Calculated properties

Formula & Symmetry & Case & experiment & Method & Remark & Result \\
\hline
LiMg2TcN4 & Pnma & - & - & an independent-particle absorption spectrum (r2SCAN, shifted to HSE06's gap) & - & Δn at 589 nm 0.058; 589 nm refractive index 2.57; computed absorption onset relative to the band gap 0.02 eV \\
ZnPtUO6 & P312 & - & - & HSE06 & - & computed energy band gap 2.74 eV \\
Li2AgBiBr6 & C2 & - & - & r2SCAN+rVV10 & - & E_f -1.10 eV/atom \\
CsRb2 & P63/mmc & wavelength: 633, thickness: 10 & - & r2SCAN & - & CIELAB a* 0.00; colour coordinate b* 10; C* value in CIELAB colour space 10; flat-surface solar absorptance 26 %; T_vis (daylight, 10 nm thick film) 92 %; width of the photon-energy interval showing hyperbolic behaviour 0.00 eV \\
YCoB4 & Pbam & - & - & a learned potential, quasi-harmonic to first order, on a structure that the potential relaxed and DFT didn't & - & MLIP-predicted CLTE at T = 300 K, averaged over the three axes 6.6 ppm/°C; mean linear thermal expansion coefficient from 300 to 1000 K predicted by a machine-learning potential 8.5 ppm/°C; thermodynamic Grüneisen parameter at 300 K computed with a machine-learned interatomic potential 1.41; constant-volume temperature derivative of pressure at 300 K from a machine-learned force field 4.03 MPa/K; axial thermal expansivity along a at T = 300 K using a machine-learned force field 4.7 ppm/°C; coefficient of thermal expansion in the b direction at 300 K calculated with a machine learning interatomic potential 4.8 ppm/°C \\
CsLi3S2 & C2/m & - & - & evGW0 & - & computed energy band gap 5.58 eV \\
PdRhO2 & P6_3/mmc & - & PdRhO2 (R-3m): resistivity 10 μΩ cm (in the basal plane, 300 K, ion-beam-patterned bar) & r2SCAN & - & electron-phonon resistivity at 300 K 14.7 μΩ-cm \\
Pb3BiCuSnTe6 & P6_3 & - & - & PBEsol & - & density ρ 7.61 g/cm3 \\
half-Heusler ZrPdSn & - & - & - & r2SCAN & - & high-frequency dielectric constant 18.31; minimum optical phonon frequency at q = 0 173 1/cm; maximum vibrational wavenumber 215 1/cm \\
ScRh3B2 & P-62m & - & - & PBEsol & - & minimum optical phonon frequency at q = 0 37 1/cm; maximum zone-center phonon frequency without the nonanalytic correction 654 1/cm; vibrational frequency of scandium moving in phase with its own copies 118 1/cm \\
Pb2HoSbO6 & P2_1/c & - & - & HSE06 & 4f levels left out & computed smallest direct gap 3.84 eV \\
Ho3Mg2Sb4 & R-3m & - & - & r2SCAN & - & E_f -1.02 eV/atom \\
ScHf4Ti2C & P-3m1 & - & - & r2SCAN & - & total magnetic moment per atom 0.00 Bohr magnetons per atom \\
Y2Ti3O9 & P-3c1 & - & - & r2SCAN & - & density ρ 4.69 g/cm3; energy relative to competing phases 78 meV atom⁻¹; cohesive energy of the solid 6.92 eV/atom \\
ErCCl & C2/m & - & - & r2SCAN & 4f moments left out & total magnetic moment per atom 0.00 Bohr magnetons per atom \\
platinum dibismuthide & Fm-3m & - & - & r2SCAN & - & r2SCAN resistivity of a square wire of width 8 nm at 300 K 24.6 μΩ-cm \\
AlHfTe & P4/nmm & - & - & r2SCAN+rVV10 & - & E_f -0.56 eV/atom \\
La2NiGa10 & I4/mmm & - & - & PBEsol & - & PBEsol orientation-averaged coefficient of linear thermal expansion α at 300 K in the full quasiharmonic approximation 16.1 ppm/°C; magnitude ratio of negative to positive mode contributions to the CTE at 300 K (PBEsol) 0.0 %; PBEsol Bα² (bulk modulus B at 0 K, mean linear CTE α at 300 K) 17.8 J/(m³ K²) \\
KNb2O5 & Cmmm & - & - & r2SCAN, from the optical spectrum & - & Drude plasma frequency 3.81 eV \\
Ba2LaTaO6 & C2/m & - & - & r2SCAN & - & r2SCAN-calculated ε_inf 4.31 \\
Mo4C2H & Fd-3m & - & - & r2SCAN & - & total magnetic moment per atom 0.00 Bohr magnetons per atom \\
Pb2GaTaO6 & R3 & - & - & r2SCAN, averaged at 300 K & - & mean hole effective mass m_h* 0.66 m₀ \\
ScNiAl2 & Cmcm & - & - & PBEsol & - & electrical resistivity of a square nanowire 8 nm wide at 300 K 22.5 μΩ-cm \\
LiWN2H2 & P3m1 & - & - & vdW-DF3-opt2 & - & average volume per atom 8.8 A^3/atom \\
BaHgS2 & Pmc21 & - & - & r2SCAN, static, by perturbation theory & - & powder average of the second-order non-linear coefficient d at zero frequency 13.01 pm/V; largest zero-frequency second-harmonic coefficient d for co-polarized fields 21.30 pm/V \\
K2Li2SiSe4 & C222 & - & - & r2SCAN & - & average volume per atom 25.2 A^3/atom \\
Li4Bi2O5 & Cmcm & - & - & DD-r2SCANH with spin-orbit coupling & - & computed energy band gap 3.52 eV \\
NaAuAs2I8 & C2 & - & - & HSE06 & - & computed energy band gap 2.31 eV \\
LiMg2Hg2 & P4/mbm & - & - & r2SCAN, from the optical spectrum & - & Drude plasma frequency 6.51 eV \\
bismuth(III) phosphate & I4_1/amd & - & BiPO4 (P21/m): density 6.323 g/cm³ & r2SCAN & - & density ρ 6.43 g/cm3; cohesive energy of the solid 4.90 eV/atom \\
LiCa & Pm-3m & - & - & LDA & - & total magnetic moment per atom 0.00 Bohr magnetons per atom \\
W9Al2Si & P42/mmc & - & - & r2SCAN & - & total magnetic moment per atom 0.00 Bohr magnetons per atom \\